Simulation summary

Task: estimate the r2SCAN+rVV10 result for monoclinic TaNbN₂ [C2, monoclinic] (+1% biaxial strain parallel to (010)).
Answer: computed electronic band gap 0.00 eV

In experiments on Al0.5In0.5N (alloy, wurtzite, P63mc), the optical gap is 2.56 eV (film, sputtered on sapphire, degenerate n-type 10^20-10^21 cm-3, Burstein-Moss shifted).
Task: estimate the PBEsol result for trigonal InAlN₂ [P3m1, trigonal].
Answer: computed electronic band gap 0.58 eV

Q: What does LDA give for a two-dimensional (2D) nanosheet of ScBiSb₂Te₆?
A: The computed electronic band gap is 0.80 eV.

Task: estimate the LDA result for In2Ga3Al3N8 [Pm].
Answer: computed electronic band gap 1.02 eV

Task: estimate the PBEsol result for CdAl2Te4 [Fd-3m].
Answer: computed electronic band gap 0.56 eV

Task: estimate the PBEsol result for monoclinic CoPd₃Si₄ [Pm, monoclinic] (+1.2% biaxial strain parallel to (001)).
Answer: computed electronic band gap 0.00 eV

Task: estimate the RPBE result for Cu3AsP2Cl2 [Fmm2] (at 3 GPa).
Answer: computed electronic band gap 0.00 eV

Q: What does r2SCAN give for tetragonal Ta₂NbCo₉ [P4/mmm, tetragonal] (10 GPa)?
A: The computed electronic band gap is 0.00 eV.

Q: What does HSE06 give for orthorhombic KLaHf₂O₆ [Pmm2, orthorhombic]?
A: The computed electronic band gap is 5.15 eV.

Q: What does PBEsol+D3 give for delafossite CuAlO₂ [R3̄m, rhombohedral]?
A: The computed electronic band gap is 1.94 eV.

Task: estimate the HSE06@PBE result for trigonal Mg₂ZnO₃ [P3̄m1, trigonal] (+1% uniaxial deformation along [0001]).
Answer: computed electronic band gap 4.60 eV

In experiments on MgGeN2 (Pna21), the band gap is 4.28 eV (film, optical transmittance).
Task: estimate the GW (G0W0@PBE) result for MgGeN2 [P3m1] (+3% uniaxial strain along [0001]).
Answer: computed electronic band gap 1.27 eV

Task: estimate the PBE result for a two-dimensional (2D) nanosheet of HfPtZr₂Te₈.
Answer: computed electronic band gap 0.00 eV

Experiment gives AlN (P63mc) a band gap of 6.2 eV (wurtzite, 298 K).
Q: What does HSE06 give for wurtzite AlN [P63mc]?
A: The computed electronic band gap is 5.39 eV.

When Sn3N4 (γ, spinel, Fd-3m) is measured, the band gap is 1.55 eV.
Task: estimate the LAK result for beta-Sn₃N₄.
Answer: computed electronic band gap 0.83 eV

Task: estimate the revPBE result for tetragonal NaLaVO₄ [I4mm, tetragonal] (ferromagnetic order).
Answer: computed electronic band gap 0.00 eV